When HfB2 (P6/mmm) is measured, the volume is 9.90 Å³/atom (diffraction). Calculations on AlB2-type HfB2 with DFT (PBEsol) yield a cell volume per atom of 9.7 Å³ per atom.
With PET-OMAD-S (machine-learned potential), we obtain for orthorhombic RhHfAs [Pnma, no. 62] a cell volume per atom of 15.9 Å³ per atom.
With r2SCAN meta-GGA, we obtain for tetragonal Ni2RhPdAsP [P4mm, no. 99] a cell volume per atom of 12.9 Å³ per atom.
With DFT (PBEsol), we obtain for tetragonal ZnCu2CaBa2O6 [P4/mmm, no. 123] a cell volume per atom of 15.1 Å³ per atom.
Calculations on cubic GaCuZr [F-43m, no. 216] with PET-OMAD-S (machine-learned potential) yield a cell volume per atom of 17.2 Å³ per atom.
With PET-MAD-S 1.6 (machine-learned potential), we obtain for Ba3Ag4In2 [C2/m] a cell volume per atom of 30.4 Å³ per atom.
Calculations on monoclinic SnSr3Ba2S6 [C2, no. 5] with SOGGA yield a cell volume per atom of 27.7 Å³ per atom.
Calculations on tetragonal FeMnTa2 [P4/mmm, no. 123] with DFT (PBEsol) yield a cell volume per atom of 13.8 Å³ per atom.